According to PET-OMAD-S (machine-learned potential), Ta3NbV2C6 (P3m1) has a bulk modulus of 296 GPa.
At the mBEEF level, LiYSTe (P3m1) shows a hole mass (harmonic mean over directions) of 0.439 m_e.
According to HSE06, BaZrN2 (R-3m) (remark: doubtful) has a calculated band gap of 0.48 eV. When BaZrN2 (P4/nmm) is measured, the band gap is 1.97 eV (polycrystal, optical absorption edge).
According to PET-OMAD-S (machine-learned potential), Al1 As2 In3 P2 (Fmm2) has a shear modulus (Hill average) of 28.87 GPa, a Young's modulus (Hill average) of 75.02 GPa, a Poisson's ratio (Hill average) of 0.299, a Vickers hardness (empirical estimate) of 4.360 GPa, a longitudinal speed of sound in a polycrystal of 4.592 km/s and a transverse speed of sound in a polycrystal of 2.458 km/s.
According to r2SCAN, intermetallic AuAg5 (P4/mmm) has a phonon-limited resistivity at 300 K of 2.3 μΩ cm.
At the HSE06 level, intermetallic TaV2W3 (Amm2) shows a lowest optical phonon at the zone centre (negative if imaginary) of 137.3 cm⁻¹.
At the HSE06+D3 level, As2Se3 (P-3m1) shows a volume of 23.2 Å³/atom. As measured, As2Se3 (P21/c) has a volume of 25.93 Å³/atom (diffraction).
At the PBEsol level, Ge2 Si2 V1 W1 (Amm2) shows a density of states within about 0.2 eV of the Fermi level of 0.350 states/eV per atom, a shear modulus (Hill average) of 151.3 GPa, a Young's modulus (Hill average) of 358.2 GPa, a Drude plasma energy (mean over directions) of 3.731 eV, a resistivity times mean free path, ρλ (mean over directions) of 16.71 10⁻¹⁶ Ω m² and a Poisson's ratio (Hill average) of 0.184.
According to HSE06+D3, S2 Se4 Si1 Sn2 (P3m1) (at 1 gigapascals) has a lattice constant a of 3.619 Å, a lattice constant c of 18.09 Å, a density of 5.226 g/cm³, a mean distance to the nearest neighbour of 2.556 Å, a shortest distance from S to its first shell of neighbours of 2.418 Å and a longest distance from S to its first shell of neighbours of 2.553 Å.
At the PBEsol level, ordered In0.75Ga0.25N (P-43m) shows a volume of 14.4 Å³/atom.
According to HSE06, LuZrZnCd (I4/mmm) has a density of states within about 0.2 eV of the Fermi level of 0.620 states/eV per atom.
At the LDA+U level, AuCuAl2O4 (P-6m2) shows a hole mass (harmonic mean over directions) of 0.405 m_e.
According to PBEsol, intermetallic TiIrBi (F-43m) has a bulk modulus of 152 GPa.
At the HSE06 level, Br1 Ca1 I2 K1 (P1) shows a calculated band gap of 5.13 eV.
According to SevenNet-0 (machine-learned potential), beta-ErH2 (Fm-3m) (+1% (110) biaxial strain) has a volume of 11.4 Å³/atom. Measurements on unstrained ErH2 (Fm-3m) find a volume of 11.20 Å³/atom (diffraction).
At the PET-OMat-S (machine-learned potential) level, intermetallic Ta5Ru (C2/m) (+1.5% strain applied along the [010] axis) (remark: without LO-TO splitting) shows a top optical phonon of 194 cm-1.